DFT results

| Crystal | Symmetry | Case | Method | Remark | Volume per atom [Å³/atom] | expt. |
|---|---|---|---|---|---|---|
| HfMgN2 | R-3m, rhombohedral | - | B3PW91 | - | 11.2 | - |
| magnesium metasilicate (MgSiO3) | C2/m, monoclinic | (001) biaxial strain, ε = +2.4% | r²SCAN | - | 10.3 | unstrained MgSiO3 (Pbca): volume = 10.41 Å³/atom (diffraction) |
| Ga3B2As4Sb | R3m, rhombohedral | - | r2SCAN+D3(BJ) | - | 19.7 | - |
| Cd2KCsAs2 | P4mm, tetragonal | - | GGA-PBEsol | - | 29.3 | - |
| GaYSr | P4/nmm, tetragonal | - | GGA-PBEsol | - | 30.9 | - |
| NbTiLa2Ge2 | P-4m2, tetragonal | - | TM | doubtful: the cell isn't fully relaxed | 23.0 | - |
| Li2KAsS4 | I-42m, tetragonal | - | r²SCAN | - | 22.4 | - |
| HfNb2C2 | R-3m | - | r²SCAN | - | 13.5 | - |
| elemental phosphorus (P) | Amm2, orthorhombic | (001) biaxial strain, ε = +1% | LDA | - | 19.2 | unstrained P (Cmce): volume = 19.03 Å³/atom (293 K, diffraction) |
| NbMoPd | P4/nmm | +1% biaxial strain in the (001) plane | r²SCAN | - | 16.3 | - |
| IrSi2 | Cmce, orthorhombic | - | rVV10 | - | 15.4 | - |
| Ga5ZnY | P4/mmm, tetragonal | - | BEEF-vdW | - | 20.0 | - |
| Ag3CuNi | Cm, monoclinic | at a pressure of 8 GPa | EAM (force field) | - | 14.4 | - |
| Mn2CoPt9 | P-3m1 | - | r²SCAN | not the ground state | 14.8 | - |
| Na2LiAg3C6 | R32 | +1.5% uniaxial strain along [11-20] | r²SCAN | - | 19.8 | - |
| CdMgSe2 | P-4m2, tetragonal | - | PET-MAD-S 1.6 (machine-learned potential) | - | 27.5 | - |